First-principles data

Within r2SCAN+D4, FrAl2SbTe2 [P-4m2] is found to have a mean atomic volume of 34.8 Å³/atom.
As measured, (NH4)2C2O4·H2O (P21212) has a volume of 8.30 Å³/atom (diffraction). Within r2SCAN+rVV10, orthorhombic (NH4)2C2O4·H2O [P21212, orthorhombic] is found to have a mean atomic volume of 7.8 Å³/atom.